{"compound": "AgLaO2", "space_group": "P63/mmc, no. 194", "method": "DFT (r2SCAN)", "computed direct gap Eg^dir [eV]": 3.38}
{"compound": "LuTaO4 (lutetium tantalate)", "space_group": "P21212, no. 18", "method": "hybrid DFT (HSE06)", "computed electronic band gap [eV]": 4.87}
{"compound": "TlTaN2Br6", "space_group": "I-4m2, no. 119", "method": "r2SCAN+rVV10", "formation energy [eV atom⁻¹]": -0.83}
{"compound": "Hg3S2Cl2", "space_group": "Cmcm, no. 63", "method": "DFT (r2SCAN)", "formation energy [eV atom⁻¹]": -0.52}
{"compound": "Na2CdO2", "space_group": "Pbcn, no. 60", "method": "DFT (PBEsol)", "magnetic moment [μB per atom]": 0.00}
{"compound": "Na2CaCuF7", "space_group": "Imma", "method": "DFT (r2SCAN)", "maximum atomic magnetic moment μ_max [μ_B]": 1.17, "magnetization [T]": 0.00, "energy of the lowest non-ferromagnetic order relative to the ferromagnetic state [meV per magnetic atom]": -185}
{"compound": "K2AgCoF6", "space_group": "Fm-3m, no. 225", "method": "DFT (r2SCAN)", "formation energy [eV atom⁻¹]": -2.39}
{"compound": "EuB4O7 (europium(II) tetraborate)", "space_group": "C2, no. 5", "method": "r2SCAN+U, with Eu²⁺ and U = 5 eV", "position of the lowest unoccupied 4f level (r2SCAN+U) [eV]": 13.3, "uppermost filled 4f level position calculated with r2SCAN + Hubbard U [eV]": 2.5}
{"compound": "NiTe2 (nickel ditelluride)", "space_group": "R-3m, no. 166", "method": "DFT (r2SCAN)", "V/N [Å³ per atom]": 25.9, "experiment": "NiTe2 (P-3m1): volume 22.94 Å³/atom (diffraction)"}
{"compound": "tetragonal γ-lithium aluminum oxide", "method": "DFT (r2SCAN)", "computed electronic band gap [eV]": 5.50}
{"compound": "Ba2MgF6", "space_group": "Fm-3m", "method": "DD-r2SCANH with spin-orbit coupling", "smallest vertical gap relative to the band gap Eg, both from DD-r2SCANH [eV]": 0.00}
{"compound": "Li5OCl3", "space_group": "P4/mmm, no. 123", "method": "DFT (r2SCAN)", "V/N [Å³ per atom]": 14.1}
{"compound": "CsPdSb", "space_group": "P4/nmm, no. 129", "method": "DFT (PBE)", "formation energy [eV atom⁻¹]": -0.42}
{"compound": "TmIr2B2", "space_group": "Fddd, no. 70", "method": "DFT (PBE)", "shear modulus μ [GPa]": 52, "elastic modulus [GPa]": 144}
{"compound": "PtBi2 (platinum dibismuthide)", "space_group": "Pnnm, no. 58", "method": "DFT (r2SCAN)", "ρ [g/cm^3]": 12.63, "cohesive energy (E_coh) [eV atom⁻¹]": 3.69, "total density of states (TDOS) at EF [per eV per atom]": 0.43, "experiment": "PtBi2 (pyrite, Pa-3): density 13.526 g/cm³ (298 K)"}
{"compound": "post-perovskite iron(III) oxide", "method": "r2SCAN+U", "formation energy [eV atom⁻¹]": -1.53, "experiment": "Fe2O3 (haematite, R-3c): formation enthalpy -824.2 kJ/mol (298.15 K)"}
{"compound": "Li2Mo2O7 (lithium dimolybdate)", "space_group": "C2, no. 5", "method": "DFT (r2SCAN)", "magnetic moment [μB per atom]": 0.00}
{"compound": "γ-silver sulfide iodide", "method": "r2SCAN+D4", "formation energy [eV atom⁻¹]": -0.17}
{"compound": "BaSm2O4", "space_group": "Cmcm, no. 63", "method": "DFT (r2SCAN)", "remark": "4f moments left out", "magnetic moment [μB per atom]": 0.00}
{"compound": "K2AgInF6", "space_group": "Fm-3m, no. 225", "method": "DFT (r2SCAN)", "magnetic moment [μB per atom]": 0.00}
{"compound": "CoHfF6", "space_group": "P-1, no. 2", "system": "double counting: following, kelvin: 600", "method": "PBEsol+DMFT at 600 K", "share of the density of states projected onto magnetic ions at the poorer gap edge in dynamical mean-field theory (0 if there is no gap or a wide band sets it) [%]": 9, "average long-lived magnetic moment of the Co atoms from DMFT [μ_B]": 2.9}
{"compound": "Bi3O2Cl2F3", "space_group": "P-1, no. 2", "method": "hybrid DFT (HSE06)", "computed direct gap Eg^dir [eV]": 4.76}
{"compound": "RbPmF4", "space_group": "P4/mmm, no. 123", "method": "hybrid DFT (HSE06)", "remark": "4f levels left out", "computed direct gap Eg^dir [eV]": 8.84}
{"compound": "AgInSn2S6", "space_group": "P-31m, no. 162", "method": "hybrid DFT (HSE06)", "computed electronic band gap [eV]": 1.54}